Task: estimate the r²SCAN+D4 result for BiBr6Na2Tl in R3, no. 146 (remark: doubtful: it includes the strain energy of another functional's geometry).
Answer: ΔE_f -1.40 eV atom⁻¹

Q: What does r²SCAN give for RbTlPdF3Br in Pm (+2% biaxial strain in the (001) plane, other dimensions held)?
A: The relative permittivity ε_r (electronic contribution, averaged over directions) is 3.101 and the n_∞ (orientational average) is 1.761.

Task: estimate the GGA-PBEsol result for AlFe2Pd2 in R-3m, no. 166.
Answer: bulk elastic modulus 175 GPa

Q: What does GGA-PBEsol give for ordered Hg0.75Zn0.25Se0.25Te0.75 in Pmm2, no. 25 ((001)-plane biaxial strain: +1.6%)?
A: The cell volume per atom is 31.6 A^3/atom.

Q: What does LDA give for TiCu5Sb in P4/mmm?
A: The electronic DOS in a window of about ±0.2 eV centered on the Fermi energy is 0.706 states/eV per atom.

Q: What does r²SCAN+D3(BJ) give for ordered SnS1.5Te0.5 in Pm, no. 6?
A: The ρ_calc is 4.976 g/cm^3, the mean nearest-neighbour distance is 2.627 angstrom, the unit-cell parameter a is 6.240 angstrom, the lattice constant b is 3.791 angstrom, the c is 6.506 angstrom and the conventional unit-cell parameter β is 90.24 °.

Q: What does r²SCAN give for Al2B3N5 in I-4m2, no. 119?
A: The computed lowest direct bandgap is 3.867 eV.

Task: estimate the r²SCAN result for GeNa2PbSe2Te2 in Fmm2, no. 42.
Answer: ΔE_f -0.70 eV atom⁻¹

Task: estimate the GGA-PBEsol result for α-Sn ((001)-plane biaxial strain: +4.5%).
Answer: cell volume per atom 36.4 A^3/atom
When unstrained Sn (Fd-3m) is measured, the volume is 34.19 Å³/atom (diffraction).

Task: estimate the r²SCAN result for ordered Cd0.25Zn0.75S0.25Se0.75 in P3m1, no. 156.
Answer: lowest zone-center optical phonon frequency (negative if imaginary) 33.78 1/cm

Q: What does rMS-RPBEl give for Ru4AlSn3 in Im-3m?
A: The electronic DOS in a window of about ±0.4 eV centered on the Fermi energy is 0.247 states/eV per atom.

Task: estimate the GGA-PBEsol result for GaSb in R-3m, no. 166.
Answer: cell volume per atom 28.8 A^3/atom